{"formula": "YMgAgP₂", "sg": "P3m1", "xc": "HSE06", "theoretical minimum direct band gap [eV]": 2.12}
{"formula": "Mg₂Ni₃GaH₂", "sg": "P4/mmm", "xc": "r²SCAN", "average volume per atom [Å3/atom]": 10.8}
{"formula": "YHfO₃F", "sg": "P2₁/c", "xc": "r²SCANh", "total magnetic moment per atom [Bohr magnetons per atom]": 0.00}
{"formula": "Y₂CSe", "sg": "R-3m", "xc": "r²SCAN+rVV10", "heat of formation [eV atom⁻¹]": -1.44}
{"formula": "CrO", "sg": "P42/mmc", "xc": "r²SCAN+U", "heat of formation [eV atom⁻¹]": -1.90}
{"formula": "LiIrGa3", "sg": "R-3m", "xc": "GGA-PBE", "heat of formation [eV atom⁻¹]": -0.30}
{"formula": "Zr₆Co₂Cu", "sg": "I4/mcm", "xc": "r²SCAN", "rigidity modulus [GPa]": 21, "modulus of elasticity in tension [GPa]": 59}
{"formula": "YPd2Ge2", "sg": "I4/mmm", "case": "(001) surface", "xc": "r²SCAN", "surface formation energy [J/m^2]": 1.35}
{"formula": "(C2H4O)2(Cl2)", "sg": "P-1", "xc": "r²SCAN+D4", "theoretical minimum direct band gap [eV]": 3.13}
{"formula": "Ag₂Te (silver(I) telluride)", "sg": "R3", "xc": "GGA-PBE", "average volume per atom [Å3/atom]": 50.4, "experiment": "Ag2Te (P21/c): volume 22.58 Å³/atom (295 K, diffraction)"}
{"formula": "Li₅Mn₂AgP₄", "sg": "I-4", "xc": "r²SCAN", "total magnetic moment per atom [Bohr magnetons per atom]": 0.67}
{"formula": "Li₂CoSnO₄", "sg": "I-4m2", "xc": "r²SCAN+U", "density ρ [g/cc]": 5.46, "energy above the lowest-energy combination of other phases [meV atom⁻¹]": 13}
{"formula": "DyMnO3", "sg": "Pnma", "xc": "r²SCAN", "remark": "4f moments left out", "maximum atomic magnetic moment μ_max [Bohr magnetons]": 3.23, "magnetization [T]": 0.00, "E(lowest non-FM order) − E(FM) [meV per magnetic atom]": -6}
{"formula": "LaMnO3", "sg": "P21/c", "xc": "r²SCAN+U", "maximum atomic magnetic moment μ_max [Bohr magnetons]": 3.47, "magnetization [T]": 0.77, "experiment": "LaMnO3 (orthorhombic, Pnma): ordered moment 3.7 μB (for Mn, 4.2 K)"}
{"formula": "Ba₂Sn", "sg": "Pnma", "xc": "r²SCAN+rVV10", "density ρ [g/cc]": 5.04, "energy above the lowest-energy combination of other phases [meV atom⁻¹]": -65, "energy of cohesion [eV atom⁻¹]": 3.43}
{"formula": "B2 MnZn", "sg": "Pm-3m", "xc": "r²SCAN", "rigidity modulus [GPa]": 37, "modulus of elasticity in tension [GPa]": 99}